{"formula": "rhombohedral Zr5CN4", "sg": "R-3m", "xc": "PBEsol", "formation enthalpy [eV/atom]": -1.78}
{"formula": "cubic TiRh3", "sg": "Pm-3m", "xc": "PBE", "V/N [Å3/atom]": 14.3, "lab value": "volume = 13.96 Å³/atom (diffraction)"}